With DFT (PBEsol), we obtain for tin lead silicide (Sn₂PbSi) [R3m, no. 160] (under uniaxial strain of +2% in the [0001] direction) a density of states within about 0.2 eV of the Fermi energy of 0.135 states/eV per atom, a strain energy of 2.818 meV atom⁻¹ and a uniaxial stress (+ tensile, − compressive) of 1.415 GPa.
With DFT (PBEsol), we obtain for titanium chromium germanide (TiCr₂Ge₆) [C222, no. 21] (under biaxial strain of -4.5% in the (001) plane) (remark: doubtful) a density of states within about 0.2 eV of the Fermi energy of 0.365 states/eV per atom and a spin polarization near the Fermi level of -30.06 %.
Calculations on L10 AuCu [P4/mmm] (at 1.5 GPa) with DFT (PBE) yield a density of states within about 0.2 eV of the Fermi energy of 0.311 states/eV per atom, a direction-averaged Drude plasma frequency of 8.272 eV, a ħω_p,ab of 8.317 eV, an intraband plasma energy for polarisation parallel to the c axis of 8.181 eV, a directionally averaged resistivity–mean free path product of 8.289 10⁻¹⁶ Ω m² and a basal-plane resistivity scaling figure of merit (ρ0λ) of 7.945 10⁻¹⁶ Ω m².
Calculations on MoWO5 [I4mm] with DFT (PBEsol) yield a density of states within about 0.2 eV of the Fermi energy of 0.391 states/eV per atom.
With DFT (r2SCAN), we obtain for titanium silicide (TiSi₂) [Fm-3m, no. 225] a density of states within about 0.2 eV of the Fermi energy of 1.083 states/eV per atom and an average band velocity magnitude at EF of 3.748 10⁵ m/s.
Calculations on ZrTe2 [P-3m1] with PBE+D3(BJ) yield a density of states within about 0.2 eV of the Fermi energy of 0.337 states/eV per atom, an average band velocity magnitude at EF of 5.332 10⁵ m/s, a direction-averaged Drude plasma frequency of 3.159 eV, a ħω_p,ab of 3.552 eV, an intraband plasma energy for polarisation parallel to the c axis of 2.167 eV and a directionally averaged resistivity–mean free path product of 28.15 10⁻¹⁶ Ω m².
With RPBE, we obtain for RuCoSi4 [R-3m] a density of states within about 0.2 eV of the Fermi energy of 0.354 states/eV per atom.
With DFT (r2SCAN), we obtain for HgSnSiO [R3m] a density of states within about 0.2 eV of the Fermi energy of 0.120 states/eV per atom.
Calculations on VNbO4 [Cmmm] (+1.2% biaxial strain in the (001) plane) with DFT (PBEsol) yield a density of states within about 0.2 eV of the Fermi energy of 0.530 states/eV per atom, a spin polarization near the Fermi level of 80.27 %, a largest atomic spin magnetic moment of 1.455 Bohr magnetons, a strain energy of 3.262 meV atom⁻¹ and a mean biaxial stress (tension positive) of 4.430 GPa.
With DFT (LDA), we obtain for vanadium tin lead hydride (V₂SnPbH₂) [Pmm2, no. 25] a density of states within about 0.2 eV of the Fermi energy of 0.938 states/eV per atom and a largest atomic spin magnetic moment of 0.010 Bohr magnetons.
Calculations on intermetallic IrCu [Cmmm, no. 65] with vdW-DF-C09 yield a density of states within about 0.2 eV of the Fermi energy of 1.067 states/eV per atom and an average band velocity magnitude at EF of 3.815 10⁵ m/s.
Calculations on γ-Nb₄N₃ with DFT (PBE) yield a density of states within about 0.2 eV of the Fermi energy of 0.388 states/eV per atom.
Calculations on lanthanum silver vanadium oxide (LaAgV₂O₆) [P4/mmm, no. 123] (pressure: 8 GPa) with DFT (PBE) yield a density of states within about 0.2 eV of the Fermi energy of 0.341 states/eV per atom, a spin polarization near the Fermi level of 17.57 % and a largest atomic spin magnetic moment of 0.630 Bohr magnetons.
With DFT (LDA), we obtain for ordered Mg₀.₅Zn₀.₅Ni [Fm-3m, no. 225] (in the unit cell of MgNi₂Sn) a density of states within about 0.2 eV of the Fermi energy of 0.631 states/eV per atom, an average band velocity magnitude at EF of 4.441 10⁵ m/s, an elastic stiffness coefficient c11 of 56.27 GPa, an elastic stiffness coefficient c12 of 64.56 GPa, an elastic stiffness coefficient c44 of 55.94 GPa and a largest atomic spin magnetic moment of 0.000 Bohr magnetons.
With DFT (PBEsol), we obtain for WC-type TaC [P-6m2] a density of states within about 0.2 eV of the Fermi energy of 0.809 states/eV per atom, an average band velocity magnitude at EF of 3.762 10⁵ m/s, a direction-averaged Drude plasma frequency of 5.592 eV, a ħω_p,ab of 6.002 eV, an intraband plasma energy for polarisation parallel to the c axis of 4.665 eV and a directionally averaged resistivity–mean free path product of 6.812 10⁻¹⁶ Ω m². As measured, TaC (Fm-3m) has a plasma energy of 7.9 eV (fit to optical phase data).
Calculations on intermetallic PdAu₂Sn [Fm-3m, no. 225] with RPBE yield a density of states within about 0.2 eV of the Fermi energy of 0.537 states/eV per atom and an average band velocity magnitude at EF of 6.210 10⁵ m/s.